| Formula | Symmetry | Case | Theory | Remark | Result | measured |
|---|---|---|---|---|---|---|
| Sc4AlGa3 | Cm | pressure: 5 GPa | PET-OMAD-S (machine-learned potential) | - | volume 17.9 Å³/atom | - |
| Sc5AuS8 | F-43m | - | PBEsol | - | formation energy -1.70 eV/atom | - |
| HfNbSn | I4mm | - | OFR2 | - | formation energy -0.25 eV/atom | - |
| Sr2CuZnO4 | P4/mmm | constrained to the Ba2CuZnO4 lattice | r2SCAN | - | density of states within about 0.2 eV of the Fermi level 0.090 states/eV per atom | - |
| Mg2GeO4 | Imma | +1% uniaxial strain along [001] | r2SCAN | - | volume 10.3 Å³/atom | unstrained Mg2GeO4 (Fd-3m): volume = 10.01 Å³/atom (diffraction) |
| Hf2InB2 | Cmmm | - | HSE06 | - | calculated band gap 0.00 eV | - |
| Ga2Br4ICl | Cm | - | rVV10 | - | volume 29.0 Å³/atom | - |
| AgZn5 | P-62m | - | RPA@r2SCAN | - | formation energy -0.06 eV/atom | - |
| RbO | Cmce | - | LDA | - | calculated band gap 1.92 eV | - |
| SnGeS4 | P-42c | - | PET-OMat-S (machine-learned potential) | doubtful | mean lattice thermal conductivity at 300 K 2.381 W/(m K); lattice thermal conductivity across the c axis at 300 K 2.170 W/(m K); lattice thermal conductivity along the c axis at 300 K 2.804 W/(m K); mean lattice thermal conductivity at 300 K with a single isotope of each element 2.414 W/(m K) | - |
| LaBiO2Se | I4mm | - | PBEsol | - | formation energy -2.07 eV/atom | - |
| ScRh2Cu | P4/mmm | - | HSE06 | - | lowest optical phonon at the zone centre (negative if imaginary) 120.7 cm⁻¹ | - |
| Cu3TaSe2STe | Cm | - | r2SCAN | - | density 6.184 g/cm³; mean distance to the nearest neighbour 2.386 Å; lattice constant a 8.032 Å; lattice constant b 8.074 Å; lattice constant c 5.712 Å; β of the conventional cell 92.47 ° | - |
| Hf2TiMoN4 | P2/m | - | HSE06 | - | formation energy -1.40 eV/atom | - |
| PoTe3Se8 | P2/m | - | rVV10 | - | volume 29.0 Å³/atom | - |
| RuMnTe4 | P2/m | - | r2SCAN+rVV10 | - | density of states within about 0.2 eV of the Fermi level 0.602 states/eV per atom; spin polarisation near the Fermi level -10.80 %; largest spin moment on one atom 3.652 μB | - |
| CdMoN2 | P6_3mc | constrained to the ZnMoN2 lattice | MS1 | - | density of states within about 0.2 eV of the Fermi level 0.059 states/eV per atom | - |
| Zr2SbP | P63/mmc | - | PBEsol | - | density of states within about 0.2 eV of the Fermi level 0.242 states/eV per atom | - |
| Ta3Cu | P4/mmm | - | HSE06 | - | lowest optical phonon at the zone centre (negative if imaginary) 111.7 cm⁻¹ | - |
| Ge2SeS2 | Cc | - | MACE-MPA-0 (machine-learned potential) | - | formation energy -0.22 eV/atom | - |
| AlAu | P-6m2 | superlattice period 1 + 1 | r2SCAN | - | resistivity times mean free path, ρλ (along c) 8.703 10⁻¹⁶ Ω m² | - |
| Mg3NbSbO8 | R3m | - | OFR2 | doubtful | hole mass (harmonic mean over directions) 1.286 m_e | - |
| V2RhC | R-3m | - | r2SCAN | - | density of states within about 0.2 eV of the Fermi level 0.759 states/eV per atom; mean Fermi velocity 3.430 10⁵ m/s; Drude plasma energy (mean over directions) 5.187 eV; Drude plasma energy (in the basal plane) 6.046 eV; Drude plasma energy (along c) 2.759 eV; resistivity times mean free path, ρλ (mean over directions) 7.580 10⁻¹⁶ Ω m² | - |
| BeCd2S2Se | Imm2 | - | PET-OMAD-S (machine-learned potential) | without LO-TO splitting | highest zone-center phonon frequency 502 cm-1 | - |